Calculations on La3H2FCl6 [Cm] with r²SCAN+D3(BJ) (remark: doubtful) yield a hole mass (harmonic mean over directions) of 4.290 m_e.
Calculations on B4P2AsSb [Pmm2] (at 10 GPa) with r²SCAN yield a lattice constant a of 3.298 Å, a lattice constant b of 6.608 Å, a lattice constant c of 4.696 Å, a density of 4.897 g/cm³, a mean distance to the nearest neighbour of 1.989 Å and a shortest distance from P to its first shell of neighbours of 1.949 Å.
With GGA-PBEsol, we obtain for KNaTiF6 [P312] (biaxially strained by +2% in the (10-10) plane) a volume of 17.0 Å³ per atom.
With r²SCAN, we obtain for MgCuAl [Imma] (external pressure of 15 GPa) (remark: without LO-TO splitting) a highest zone-center phonon of 540 cm⁻¹.
Calculations on Ti3Fe6In2Ga [Immm] with GGA-PBEsol yield a density of 8.326 g/cm³, a mean distance to the nearest neighbour of 2.509 Å, a lattice constant a of 4.178 Å, a lattice constant b of 5.921 Å, a lattice constant c of 12.54 Å and a mean distance from In to its 8 nearest neighbours of 2.596 Å.
Calculations on LuCuGe [P6_3mc] with r²SCAN yield a density of 9.763 g/cm³, a mean distance to the nearest neighbour of 2.588 Å, a lattice constant a of 4.198 Å, a lattice constant c of 6.934 Å and a mean distance from the Ge site to its 10 nearest neighbours of 2.829 Å.
Calculations on Ti3Ga5 [Pmmm] with vdW-DF3-opt1 yield a density of states within about 0.2 eV of the Fermi level of 0.519 states/eV per atom.
Calculations on InGaAl4P2As4 [Cm] ((100)-plane biaxial strain: +3%, cell clamped out of plane) with r²SCAN yield a mean distance to the nearest neighbour of 2.452 Å, a shortest distance from In to its first shell of neighbours of 2.575 Å and a longest distance from In to its first shell of neighbours of 2.667 Å.
Calculations on Ba2Y2O5 [C2/m] with optB86b-vdW+U yield a theoretical smallest direct gap of 3.100 eV.
With MACE-MPA-0 (machine-learned potential), we obtain for Ga2AlB2P5 [Cm] a bulk modulus of 87 GPa.
When CaC2N2S2 (C2/c) is measured, the volume is 17.37 Å³/atom (diffraction). Calculations on CaC2N2S2 [C2/c] with r²SCAN+SOC yield a volume of 17.3 Å³ per atom.
With Stillinger-Weber (force field), we obtain for HgZn2Te3 [P3m1] a volume of 30.0 Å³ per atom.